crystal	space group	case	method	remark	result	lab value
ZnGeAsP	I212121	-	HSE06	-	ΔEf -0.25 eV per atom	-
Co2NbGa	Fm-3m	-	r²SCAN+rVV10	-	maximum local magnetic moment 1.17 μB; saturation magnetization 0.45 T; absolute DOS spin polarization at EF 100 %; E(lowest non-FM order) − E(FM) 125 meV per magnetic atom	saturation moment per atom = 0.3475 μB
KYSiS4	P2_1	-	r2SCAN	-	volume per atom 24.8 Å^3/atom	-
Ho5V2O12	C2/m	-	r²SCAN+rVV10	4f moments left out; the magnetic order is undecided	maximum local magnetic moment 0.40 μB; saturation magnetization 0.05 T; E(lowest non-FM order) − E(FM) -3 meV per magnetic atom	-
CaCd3O4	I4/mmm	-	r²SCAN+rVV10	-	volume per atom 13.0 Å^3/atom	-
chalcopyrite CuAlS2	I-42d	(110) surface	the study of adsorption in HSE06 (starting from r²SCAN's structures)	-	CO adsorption energy (HSE06) -0.49 eV	-
Sr2Nb5O9	P4/mmm	-	r2SCAN	-	shear modulus μ 109 GPa; Young modulus 276 GPa	-
PrHgSn2	P4/mmm	H_i defect	r²SCAN+rVV10	4f moments left out	binding energy of a single interstitial H atom -0.59 eV; lattice volume expansion due to a single hydrogen interstitial 5.2 Å³; change in the cell's net magnetic moment due to a single hydrogen interstitial 0.00 μB	-
Cu2CdGeTe2Se2	C2	-	r²SCAN+rVV10	-	shear modulus μ 23 GPa; Young modulus 62 GPa	-
BaGa2I6	P4_2/m	-	HSE06 with spin-orbit coupling	-	offset of the lowest direct bandgap above the fundamental bandgap (HSE06 hybrid functional with spin–orbit interaction) 0.05 eV; spin–orbit lowering of the HSE06 gap Eg 0.11 eV	-
Ta2CuGa3	P6_3/mmc	(11-21) surface plane	PBEsol	-	γ_surf 1.92 J/m²	-
LaNi4B	P6/mmm	(10-12) surface plane, treated as non-magnetic	r2SCAN	-	γ_surf 1.75 J/m²	-
Mn11Si8	Pnma	(100) surface plane	r2SCAN	-	γ_surf 1.90 J/m²	-
Ba2PI	R-3m	-	HSE06	-	calculated Eg^dir 1.98 eV; calculated SOC-corrected band gap 1.95 eV	-
MnRuAs2	P2_1/m	-	r2SCAN	-	mass density 7.88 g cm⁻³; energy relative to competing phases 57 meV/atom; cohesive energy 4.18 eV per atom; electronic density of states at the Fermi level N(EF) 0.32 per eV per atom	-
LiBa3Ir2O9	P63/mmc	-	r2SCAN	-	calculated Eg^dir 0.22 eV	-
AlB2-type tungsten diboride	P6/mmm	-	r2SCAN	-	ΔEf -0.05 eV per atom	-
CsCl-type RuGa	-	(110) surface plane	RPBE	-	DFT-RPBE adsorption energy Ead of molecularly adsorbed N2 -0.55 eV	-
Pt9Ag17Sn	R3m	-	r2SCAN	-	magnetic moment per atom 0.00 μ_B/atom	-
potassium tetrasilicate	P-1	-	r2SCAN	-	magnetic moment per atom 0.00 μ_B/atom	-
Ti13O22	Cmce	-	r2SCAN	-	magnetic moment per atom 0.00 μ_B/atom	-
CaGa2P2	P63/mmc	-	HSE06	-	volume per atom 21.1 Å^3/atom	-
Hg3SeS2	Cc	-	HSE06	-	calculated Eg^dir 0.14 eV; calculated SOC-corrected band gap 0.10 eV	-
BiInTe2	R3m	-	r²SCAN+rVV10	-	magnetic moment per atom 0.00 μ_B/atom	-
Y3AgGa3	C2/m	-	r2SCAN	-	volume per atom 22.7 Å^3/atom	-
2H-barium nickelate	-	-	r²SCAN+U+rVV10	-	minimum interband spacing to the next-higher band over near-edge electron states 0.00 eV; electron effective mass in the lightest direction 1.19 m_e; largest principal value of the conduction-band effective mass tensor 3.09 m_e; energy separation between the CBM and the opposite-spin conduction band edge 0.00 eV; energy separation to the next conduction band at the CBM 0.28 eV; smallest separation ΔE_min to the next band for near-edge hole states 0.00 eV	-
ThNiSi2	Cmcm	-	r2SCAN	-	volume per atom 17.3 Å^3/atom	-
Au6Hg5	P6_3/mcm	-	r2SCAN	-	mass density 16.20 g cm⁻³; energy relative to competing phases 13 meV/atom; cohesive energy 2.09 eV per atom; electronic density of states at the Fermi level N(EF) 0.23 per eV per atom	density = 16.875 g/cm³ (hexagonal, in equilibrium with Hg, X-ray density)
TiNi6Ge	P4/mmm	(113) surface plane, treated as non-magnetic	r2SCAN	-	work function 4.75 eV	-
MgZn2Te2S	Imm2	(100) surface plane	r²SCAN+rVV10	-	γ_surf 0.40 J/m²	-
MgPdIn3	P21/c	(100) surface	RPBE	relaxed again to a volume 9% larger than its try's	Ead of N using RPBE 1.21 eV	-
WRu7	Fm-3m	-	r2SCAN	-	mass density 13.37 g cm⁻³; energy relative to competing phases 112 meV/atom; cohesive energy 6.43 eV per atom; electronic density of states at the Fermi level N(EF) 1.07 per eV per atom	-